First-principles data

Formula	Space group	Case	Functional	Remark	Result	experiment
Nd2TiAlO6	P4/mmm	-	GGA-PBE	not the ground state	density of states within about 0.2 eV of the Fermi level 1.067 states/eV per atom; spin polarisation near the Fermi level 96.15 %; largest spin moment on one atom 3.158 μB	-
Mg2C	Fm-3m	-3.6% uniaxial strain along [001]	DFT-LDA	-	hole mass (harmonic mean over directions) 0.427 m_e; energy relative to the unstrained cell 16.70 meV/atom; uniaxial stress, positive in tension -11.69 GPa	-
Mo2WNbSe8	P-6m2	-	GFN1-xTB (tight binding)	doubtful: it relaxed to a cell whose proportions differ from the given one's by over 8%; without LO-TO splitting	top optical phonon 302 cm⁻¹	-
niobium arsenide	I41md	uniaxial strain ε = +1.5% along [100]	GGA-PBEsol	without LO-TO splitting	top optical phonon 270 cm⁻¹	unstrained NbAs (non-centrosymmetric body-centred tetragonal (NbAs type), I41md): highest zone-centre phonon = 268.2 cm⁻¹ (single crystal, 300 K, polarized micro-Raman)
InAlO3	R32	+3% uniaxial strain along [1-100]	GGA-PBEsol	-	energy relative to the unstrained cell 6.970 meV/atom; uniaxial stress, positive in tension 7.126 GPa	-
Ba4Se3O	Pm-3m	-	MACE-MPA-0 (machine-learned potential)	-	longitudinal speed of sound in a polycrystal 3.915 km/s; transverse speed of sound in a polycrystal 2.259 km/s; elastic Debye temperature 230.2 K	-
rutile-type zirconia	-	under biaxial strain of -1% in the (001) plane	GGA-PBEsol	without LO-TO splitting	top optical phonon 786 cm⁻¹	unstrained ZrO2 (monoclinic, P21/c): highest zone-centre phonon = 757 cm⁻¹ (highest Raman-active mode, Raman spectroscopy)
MoHfAg2F12	Cmmm	-	rev-vdW-DF2	doubtful; without LO-TO splitting	top optical phonon 696 cm⁻¹	-
Zn3MgO4	Pm-3m	-	GGA-PBE	-	volume 10 Å³ per atom	-
Br2Cl3F3	Cm	-	PBE+D3(BJ)	-	longest distance from Br to its first shell of neighbours 2.581 Å	-
MoRu3	Pmmm	-	r2SCAN meta-GGA	-	density of states within about 0.2 eV of the Fermi level 0.913 states/eV per atom	-
SnSi5C6	Cm	-	TPSS	doubtful: it includes the strain energy of another functional's geometry	energy of formation -0.1 eV per atom	-
elpasolite InKCs2F6	Fm-3m	sheared by +4.5% between the [110] and [001] axes	mBJ	doubtful	hole mass (harmonic mean over directions) 4.227 m_e	-
InScZrC	P-6m2	-	GGA-PBEsol	-	density of states within about 0.2 eV of the Fermi level 0.615 states/eV per atom	-
Nb3Ta4C7	R3m	-	GGA-PBEsol	-	volume 11 Å³ per atom	-
cesium silver indium chloride double perovskite	Fm-3m	under biaxial strain of +3% in the (001) plane	PBE0@PBE	-	calculated band gap 2.9 eV	-